Q: What does r²SCAN give for beta-HV2 [C2/m]?
A: The density is 6.00 g/cm³, the energy above competing phases is 9 meV/atom, the cohesive energy is 4.07 eV/atom and the states at Fermi level is 0.71 per eV per atom.

Task: estimate the r²SCAN result for rhombohedral Ba2BiO6Ta (treated as non-magnetic).
Answer: density 8.01 g/cm³ and cohesive energy 5.91 eV/atom

Q: What does r²SCAN give for HfNTiZn [Cmcm]?
A: The density is 9.05 g/cm³, the energy above competing phases is 131 meV/atom, the cohesive energy is 5.38 eV/atom and the states at Fermi level is 0.53 per eV per atom.

Task: estimate the r²SCAN result for A15 Mo3Si [Pm-3n].
Answer: density 9.00 g/cm³, energy above competing phases -63 meV/atom, cohesive energy 5.72 eV/atom and states at Fermi level 0.44 per eV per atom
Experiment gives it a density of 8.97 g/cm³ (A15, from lattice constants, X-ray).

Q: What does r²SCAN give for NdP5 [P2_1/m]?
A: The density is 3.84 g/cm³ and the energy above competing phases is -32 meV/atom.

Task: estimate the r²SCAN result for NiSb3Zr5 [P6_3/mcm].
Answer: density 7.86 g/cm³, energy above competing phases -38 meV/atom, cohesive energy 5.32 eV/atom and states at Fermi level 0.68 per eV per atom

Task: estimate the r²SCAN result for CuFeO3 [R-3].
Answer: density 5.76 g/cm³, energy above competing phases 27 meV/atom and cohesive energy 4.55 eV/atom

Task: estimate the r²SCAN result for ordered CaZr0.5Ti0.5SiO5 [P-1].
Answer: density 3.73 g/cm³, energy above competing phases 10 meV/atom and cohesive energy 6.64 eV/atom

Task: estimate the r²SCAN result for ordoñezite (O6Sb2Zn).
Answer: density 6.60 g/cm³, energy above competing phases -117 meV/atom and cohesive energy 4.23 eV/atom
Measurements on O6Sb2Zn (P42/mnm) find a density of 6.635 g/cm³ (ordoñezite).

Q: What does MS2 give for CaPd7 [Fm-3m]?
A: The density is 10.52 g/cm³ and the states at Fermi level is 1.21 per eV per atom.

Q: What does r²SCAN give for TbFe2Al [P-3m1]?
A: The density is 7.33 g/cm³, the energy above competing phases is 65 meV/atom and the states at Fermi level is 0.60 per eV per atom.

Task: estimate the r²SCAN result for HfZr3N [Pmn21].
Answer: density 8.06 g/cm³, energy above competing phases 17 meV/atom, cohesive energy 6.47 eV/atom and states at Fermi level 0.61 per eV per atom

Q: What does HSE06 give for In2SeSn [I-42d]?
A: The density is 5.36 g/cm³ and the energy above competing phases is 49 meV/atom.

Q: What does r²SCAN+rVV10 give for hexagonal La2O3 [P-3m1]?
A: The density is 6.66 g/cm³, the energy above competing phases is -453 meV/atom and the cohesive energy is 7.14 eV/atom.
Measurements on it find a density of 6.51 g/cm³ (hexagonal, X-ray) and a cohesive energy of 7.03 eV per atom (with the zero-point motion left in, extrapolated to 0 K, from enthalpies of formation and atomisation).

Q: What does r²SCAN give for ordered Al2CSe0.5S0.5 [I-4]?
A: The density is 3.19 g/cm³, the energy above competing phases is 8 meV/atom and the cohesive energy is 5.02 eV/atom.

Q: What does r²SCAN give for B2NbNi [Pnma]?
A: The density is 7.52 g/cm³, the energy above competing phases is -34 meV/atom, the cohesive energy is 6.54 eV/atom and the states at Fermi level is 0.23 per eV per atom.